Within PBE0, Sr2CuO2Cl2 in I4/mmm is found to have a cell length a of 3.962 Å and a unit cell dimension c of 15.946 Å. As measured, Sr2CuO2Cl2 (I4/mmm) has a = 3.975, c = 15.618 Å (diffraction).
YB4 in P4/mbm was studied in vdW-DF2, where its cell length a equals 7.155 Å and its unit cell dimension c equals 4.071 Å. When it is measured, a = 7.09, c = 4.01 Å (tetragonal D1e).
Within revTPSS, tetragonal CeC2 is found to have a formation energy of -0.25 eV atom⁻¹. When it is measured, the formation enthalpy is -97.1 kJ/mol (tetragonal, 298 K).
Within PBEsol, rhombohedral NdAlO3 (remark: of the electrons alone, at long wavelengths) is found to have a refractive index of 2.15 and a birefringence δ of 0.0313.
Within optB88-vdW, NiSO4·H2O in C2/c is found to have a B0 of 70 GPa. In experiments on it, the bulk modulus is 60 GPa (monoclinic kieserite type (alpha), high-pressure crystallography).
orthorhombic alpha-CuSCN was studied in r2SCAN, where its formation energy equals 0.14 eV atom⁻¹.
Within HSEsol, monoclinic CuF2 in P21/c is found to have an average volume per atom of 11.3 Å3/atom. As measured, it has a volume of 11.45 Å³/atom (diffraction).
CdCl2 in R-3m was studied in PBE, where its cell length a equals 3.908 Å and its unit cell dimension c equals 20.217 Å. When CdCl2 (R-3m) is measured, a = 3.85, c = 17.46 Å (CdCl2 type).
Within rVV10, CsCl-type YIr is found to have a local spin moment on Ir of 0.00 μB.
ErPt2 in Fd-3m was studied in revPBE, where its average volume per atom equals 19.0 Å3/atom. In experiments on it, the volume is 18.11 Å³/atom (diffraction).
Within LDA, diamond cubic Sn is found to have an aggregate shear modulus of 23.6 GPa, a polycrystalline Young's modulus E of 60.3 GPa, an effective isotropic Poisson ratio of 0.276, an elastic constant C11 of 66.9 GPa, an elastic constant C12 of 34.0 GPa and an elastic constant C13 of 34.0 GPa. Measurements on Sn (Fd-3m) find a C11 of 69 GPa (cubic, single crystal) and a C12 of 29.3 GPa (semiconducting form). Measurements on Sn (I41/amd) find a Poisson's ratio of 0.33 (293 K, annealed). Measurements on Sn (β, I41/amd) find a shear modulus of 18 GPa and a Young's modulus of 50 GPa (298 K).
Within optB88-vdW, La3Se4 in I-43d is found to have a cell length a of 9.094 Å. Experimentally, it has a = 9.06 Å (diffraction).
CeSi in Pnma was studied in BEEF-vdW, where its formation energy equals -0.67 eV atom⁻¹.
Within vdW-DF-cx, rock-salt HfC in Fm-3m is found to have an average volume per atom of 12.3 Å3/atom.
Within revPBE+D3, lacunar spinel GaNb4S8 is found to have a formation energy of -1.08 eV atom⁻¹.
Ge-I was studied in RPBE, where its calculated energy gap equals 0.00 eV.
BaMnO3 in P63mc was studied in r2SCAN+U, where its formation energy equals -2.54 eV atom⁻¹.
Within BEEF-vdW, GdPd in Cmcm (remark: in its own antiferromagnetic order) is found to have a magnetic moment of 0.00 Bohr magnetons per atom.
Within PBE0, BaCoF4 in Cmc21 is found to have an average volume per atom of 15.2 Å3/atom. Measurements on BaCoF4 (Cmc21) find a volume of 15.02 Å³/atom (diffraction).
Within B3LYP, tausonite (SrTiO3) (remark: without LO-TO splitting) is found to have an ω_max(Γ) of 522 cm^-1. Measurements on SrTiO3 (Pm-3m) find a highest zone-centre phonon of 546.1 cm⁻¹ (cubic perovskite, single crystal, 300 K, FTIR reflectivity).
pyrite-type OsS2 in Pa-3 was studied in r2SCAN+D4, where its cell length a equals 5.624 Å. As measured, it has a = 5.62 Å (erlichmanite, approximate value).
full-Heusler Ru2VSi was studied in BEEF-vdW, where its cell length a equals 5.942 Å.
β-Ge3N4 in P63/m was studied in PBE0, where its calculated energy gap equals 4.48 eV.
Within revPBE+D3, CTGS (Ca3Ga3TaSi2O14) is found to have a cell length a of 8.132 Å and a unit cell dimension c of 5.003 Å. Experimentally, it has a = 8.107, c = 4.982 Å (single crystal, single-crystal X-ray diffraction).